Q: What does PBE0@PBE give for Ge5SiP6 (Cm)?
A: The theoretical smallest direct gap is 1.435 eV.

Task: estimate the HSE06@PBE result for the β-gallium nitride(110) surface (6.4 Å thick film).
Answer: theoretical smallest direct gap 2.901 eV
Measurements on bulk GaN (cubic, F-43m) find a band gap of 3.3 eV.

Q: What does r²SCAN give for the (11-20) surface of CdZnTe2 (P3m1) (6.6 Å film)?
A: The theoretical smallest direct gap is 2.380 eV.

Q: What does r²SCAN give for the (010) surface of SnSiO4 (P21212) (7.4 Å film)?
A: The theoretical smallest direct gap is 2.324 eV.

Q: What does GGA-PBEsol give for Li2HfO3 (C2/c)?
A: The theoretical smallest direct gap is 4.447 eV.

Task: estimate the GGA-PBE result for rutile TiO2 (P42/mnm).
Answer: theoretical smallest direct gap 1.860 eV
In experiments on it, the smallest direct gap is 3.2 eV (rutile).

Task: estimate the revPBE+D3(BJ) result for ordered In0.75Ga0.25Se (Cm).
Answer: theoretical smallest direct gap 0.383 eV

Q: What does HSE06@PBE give for YBi2SbS6 (Cm)?
A: The theoretical smallest direct gap is 1.672 eV.

Q: What does HSE06 give for Sn4GeSeTe4 (R3m) (remark: doubtful: the step to a band edge, which was taken from another method's bands, may not hold here)?
A: The theoretical smallest direct gap is 0.654 eV.

Q: What does LDA give for a 2D sheet of ordered As2S1.5Se1.5 (Cm) (1 ML)?
A: The theoretical smallest direct gap is 0.909 eV.

Task: estimate the LDA result for Sc4Se3Te3 (P2/m).
Answer: theoretical smallest direct gap 0.391 eV

Task: estimate the HSE06 result for the cubic potassium antimonide(110) surface (17.4 Å thick film) (remark: doubtful: the cells may differ in a second way, such as a distortion that only some of them made, so their differences needn't come from the stated change).
Answer: theoretical smallest direct gap 1.111 eV
As measured, K3Sb (cubic, Fm-3m) has a band gap of 1.4 eV (p-type).

Q: What does HSE06@PBE give for the (001) surface of GeSiO4 (P21) (7.0 Å film)?
A: The theoretical smallest direct gap is 4.661 eV.

Q: What does HSE06 give for half-Heusler yttrium platinum antimonide?
A: The theoretical smallest direct gap is 0.805 eV.
Measurements on it find a band gap of 0.16 eV (high-temperature resistivity).

Task: estimate the rev-vdW-DF2 result for a 2D sheet of ordered GeSe0.5Te0.5 (P21/m) (1 ML).
Answer: theoretical smallest direct gap 1.024 eV

Q: What does GGA-PBE give for θ-Al2O3 (C2/m)?
A: The theoretical smallest direct gap is 4.830 eV.
In the lab, Al2O3 (R-3c) shows a band gap of 8.8 eV.